DFT results

DFT-LDA run on AgCuZnSiSe4 in I-4 finished: calculated smallest direct gap = 0.242 eV
r2SCAN0+SOC run on Pb4CdSTe4 in R-3m, +2% uniaxial strain along [1-100] finished: calculated smallest direct gap = 1.080 eV, energy relative to the unstrained cell = -0.117 meV/atom, uniaxial stress, positive in tension = 0.211 GPa
DFT-LDA run on InSbS4 in P2/m, -1.5% axial strain along [010] at fixed cross-section finished: calculated smallest direct gap = 0.628 eV
vdW-DF3-opt2 run on ordered In0.2Ga0.2Al0.6N in R3m finished: calculated smallest direct gap = 1.259 eV
rev-vdW-DF2 run on Cd6Te5Se in Cm, (010) plane strained biaxially by +2.25%, remaining dimensions unchanged finished: calculated smallest direct gap = 0.181 eV
DD-RSH-CAM run on Li2CdSiSe2Te2 in C2 finished: calculated smallest direct gap = 2.809 eV
HSE06 hybrid DFT run on ordered K1.5Na0.5Mo0.5W0.5O4 in P3m1 finished: calculated smallest direct gap = 6.361 eV
HSE06 hybrid DFT run on h-BN in P63/mmc finished: calculated smallest direct gap = 5.981 eV [measured: BN (hexagonal (h-BN), P63/mmc): smallest direct gap = 6.4 eV (film, 300 K, photocurrent spectroscopy)]
HSE06 hybrid DFT run on ordered In0.25Ga0.25Al0.5N in R3m, (0001) plane strained biaxially by -3.6%, remaining dimensions unchanged finished: calculated smallest direct gap = 2.152 eV
r2SCAN meta-GGA run on γ-cesium lead triiodide in Pnma, (001) plane strained biaxially by +1%, remaining dimensions unchanged finished: calculated smallest direct gap = 2.910 eV
DD-RSH-CAM run on Hf2TiGeC4 in P3m1 finished: calculated smallest direct gap = 1.813 eV
TASK run on ZrMnCoGe in F-43m, biaxial ε∥ = -3%, (001) plane (remark: doubtful: the gap is so narrow that the bands may be crossed or inverted) finished: calculated smallest direct gap = 0.231 eV
HSE06 hybrid DFT run on ferroelectric orthorhombic hafnia finished: calculated smallest direct gap = 6.254 eV [measured: HfO2 (monoclinic, P21/c): smallest direct gap = 5.61 eV (powder, 300 K, diffuse reflectance)]
HSE06 hybrid DFT run on ordered Ba1.5Sr0.5GeS4 in Pm, keeping the Ba3SrGe2Se8 lattice finished: calculated smallest direct gap = 3.519 eV
HSE06 hybrid DFT run on magnesium nitride in P6_3/mmc, biaxial ε∥ = -1.5%, (0001) plane finished: calculated smallest direct gap = 2.591 eV, energy relative to the unstrained cell = 5.422 meV/atom, mean in-plane stress, positive in tension = -4.791 GPa [measured: unstrained Mg3N2 (anti-bixbyite, Ia-3): band gap = 2.8 eV]
HISS run on LuInSe2 in R3m, biaxial ε∥ = -0.5%, (0001) plane finished: calculated smallest direct gap = 2.562 eV, energy relative to the unstrained cell = 0.377 meV/atom, mean in-plane stress, positive in tension = -0.434 GPa